Simulation summary

| Formula | Symmetry | System | Functional | Volume [Å³ per atom] | measured |
|---|---|---|---|---|---|
| ScYN2 | C2/m | +2% biaxial strain parallel to (001) | GGA-PBEsol | 13.2 | - |
| NiB | Cmcm | - | PET-MAD-S 1.6 (machine-learned potential) | 7.9 | volume 8.02 Å³/atom (diffraction) |
| ordered Si0.5Ge2.5N4 | I-4 | +1% biaxial strain parallel to (001) | GGA-PBE | 11.4 | - |
| ordered Ca3Sn0.5Si0.5N | Fm-3m | - | SCAN | 22.6 | - |
| β-bismuth ferrite | - | - | GGA-PBE | 12.1 | BiFeO3 (R3c): volume 12.47 Å³/atom (295 K, diffraction) |
| V4Li2O9 | C2/c | - | PBE+U | 10.2 | - |
| GaAlCO | R3m | at p = 20 GPa | r²SCAN | 10.6 | - |
| ZnBeSe2 | R3m | - | GGA-PBEsol | 19.6 | - |
| SnSi3C2Ge2 | Cmm2 | at 5 GPa | PET-OMat-S (machine-learned potential) | 15.9 | - |
| CrHfCN | Cm | - | GGA-PBEsol | 10.2 | - |
| BiSbSeTe2 | P21/m | - | PET-OMAD-S+D3(BJ) (machine-learned potential) | 28.9 | - |
| β-Fe2PO5 | - | - | r²SCAN | 11.1 | volume 11.08 Å³/atom (293 K, diffraction) |